Simulation summary

Mo7Sb8Se14 (#143) / r²SCAN / calculated band gap Eg 0.8 eV
BaGeN2 (#61) / DD-r2SCANH with r2SCAN's spin-orbit coupling / calculated band gap Eg 4.2 eV
BiScS3 (#161) / DD-r2SCANH with spin-orbit coupling / calculated band gap Eg 1.7 eV
Ca2ZnO3 (Cmc21) / DD-RSH-CAM with spin-orbit coupling / calculated band gap Eg 5.8 eV
Zn2Sn2As3P (#5) / HSE06 / calculated band gap Eg 1.0 eV
Th5Ru19P12 (#189) / r²SCAN / calculated band gap Eg 0.0 eV
In2O2(TeO3) (#14) / HSE06 / calculated band gap Eg 4.1 eV
YCuTe2 (#10) / r2SCAN+rVV10 / calculated band gap Eg 0.3 eV [measured: YCuTe2 (low-temperature trigonal, P-3m1): band gap = 0.6 eV (ceramic)]